formula	symmetry	system	method	remark	result	experimental value
Pt4Ni5 intermetallic	-	(100)-oriented film, approximately 8 Å thick, {110} in cubic notation, with copper replacing the outermost nickel	r2SCAN	-	N(E) within ~0.2 eV of EF 0.792 states/eV per atom; spin polarization near the Fermi level -38.20 %; maximum site-projected spin moment 0.942 Bohr magnetons	-
Au5AgSb (gold silver antimonide)	#123	-	HSE06	-	N(E) within ~0.4 eV of EF 0.304 states/eV per atom	-
V15Rh intermetallic	#221	C_i⁰ center, 32-atom host supercell	HISS	-	N(E) within ~0.4 eV of EF 0.877 states/eV per atom	-
Ba3SrTa2O9 (barium strontium tantalum oxide)	#164	Re_Ta center, 1 of 4 replaced	PBEsol	-	total magnetization of the cell 2 Bohr magnetons; maximum site-projected spin moment 0.876 Bohr magnetons	-
Y5PtSe4	I4/mmm	-	PBEsol	-	lowest optical-branch frequency at the BZ center (negative for an imaginary mode) 41.17 cm⁻¹	-
Ti2Nb2CN3	#99	C_N⁰ center (site 3 of 3), 32-atom host supercell	SCAN+rVV10	-	N(E) within ~0.4 eV of EF 0.404 states/eV per atom	-
NbAu4Ag intermetallic	#123	(110) facet, 6.1 Å slab	LDA	-	N(E) within ~0.2 eV of EF 0.622 states/eV per atom	-
Ba2Pt4NiGe3 (barium platinum nickel germanide)	#115	V_Pt⁰ center (site 1 of 3), 30-atom cell, chemical potentials of the pure elements	r2SCAN	-	formation enthalpy 1.4 eV	-
TiNbVIr intermetallic	#216	-	LDA	-	N(E) within ~0.2 eV of EF 0.669 states/eV per atom; mean carrier speed at the Fermi energy 4.142 10⁵ m/s	-
PtPdAgB	R3m	neutral Pd-on-Ag antisite, 28-atom cell	r2SCAN	-	average outward breathing displacement of the defect's nearest neighbours -0.022 Å; maximum host-atom displacement 0.057 Å	-
(11-20)-oriented CoAs2O6 surface	#162	9.6 Å slab	HSE06	not the ground state	surface energy σ 1.2 J/m^2	-
NbCr2W2 intermetallic	#8	-	MACE-MPA-0 (machine-learned potential)	-	highest Gamma-point phonon wavenumber of the calculated cell 274.9 cm⁻¹; ΔH_mix relative to Cr3W2 (C2/m) and Nb3W2 (C2/m) 25.84 meV per atom	-
VTa2NbC4 (vanadium tantalum niobium carbide)	#166	(11-20) facet, 6.2 Å slab	HSE06	doubtful: it includes the strain energy of another functional's geometry	surface energy σ 3.4 J/m^2	-
Sr5Au4Ge (strontium gold germanide)	#123	-	r2SCAN	-	N(E) within ~0.4 eV of EF 0.546 states/eV per atom	-
As4S3Te3	-	Se substituting for Te (6-fold site) in a sheet, 1 in 6	PBEsol+D3(BJ)	doubtful	ionization potential (IP) 5.9 eV	-
LaNiCuGa intermetallic	#160	(11-20) facet, 8.4 Å slab	PBEsol	-	surface energy σ 1.3 J/m^2	-
FePt3 intermetallic	#194	-	WC	-	N(E) within ~0.4 eV of EF 1.009 states/eV per atom; maximum site-projected spin moment 3.222 Bohr magnetons	FePt3 (Pm-3m): ordered moment = 3.3 μB (for Fe, neutron diffraction)
Mg14YSc intermetallic	#123	O_i⁰ center, 64-atom host supercell	LDA	-	N(E) within ~0.4 eV of EF 0.463 states/eV per atom	-
ordered Ta0.5Nb0.5Mo	#123	W_Mo center, W doping level: 25%	r2SCAN	-	N(E) within ~0.4 eV of EF 0.712 states/eV per atom	-
RbNpCuS3 (rubidium neptunium copper sulfide)	#63	-	HSE06	-	maximum site-projected spin moment 3.141 Bohr magnetons	-
PdSeS	#156	Cl_S center, 1 of 9 replaced	N12-SX	-	N(E) within ~0.4 eV of EF 0.242 states/eV per atom	-
In3Se4	R-3m	Co substituting for In (3-fold site), 1 in 12	rVV10	doubtful	ΔE_sub 1.4 eV	-
Sc6P3As2Sb	P-1	Sr substituting for Sc (next to 2 As, 3 P and 1 Sb), 1 in 18	r2SCAN	-	lattice parameter a 3.877 Å; cell parameter along the b axis 7.832 Å; cell parameter along the c axis 8.718 Å; average distance from the impurity site to the 6 nearest atoms 2.919 Å; change in average atomic volume 2.513 %	-
MoCoGa intermetallic	#107	Mo_Ga⁰ center, 27-atom host supercell	PBEsol	-	average outward breathing displacement of the defect's nearest neighbours -0.010 Å; maximum host-atom displacement 0.084 Å	-
Sc2Sb	P4/nmm	(101) surface, 14.7 Å film	HISS+SOC	doubtful: it includes the strain energy of another functional's geometry	surface energy σ 1.5 J/m^2	-
(100)-oriented GaAl4P2As3 surface	#119	7.9 Å slab	GAM	-	ionization potential (IP) 5.3 eV	-
VCo2Ga3 intermetallic	#123	(110) facet, 7.9 Å slab	PBEsol	-	E_vac − EF 4.7 eV	-
silicon	-	Re_Si center, 1 of 32 replaced	PBEsol	doubtful	total magnetization of the cell 0.330 Bohr magnetons; maximum site-projected spin moment 0.234 Bohr magnetons	-
PtNi2Ag3O6 (platinum nickel silver oxide)	#12	Ni_Ag⁰ center (site 1 of 2), 36-atom host supercell	PBEsol	doubtful	N(E) within ~0.4 eV of EF 0.360 states/eV per atom; spin polarization near the Fermi level 74.54 %; total magnetization of the cell 7.975 Bohr magnetons; maximum site-projected spin moment 1.107 Bohr magnetons	-
KMgH9C2O10	#2	O_i⁰ center, 46-atom host supercell	r2SCAN	-	total magnetization of the cell 2 Bohr magnetons	-
Sn2SbAsSTe4	#12	-	rev-vdW-DF2	-	atomic volume 30 Å³/atom	-
CsCuCdSeS	C2/m	-	PBEsol	doubtful	hole effective mass (harmonic mean over directions) 1.148 m0	-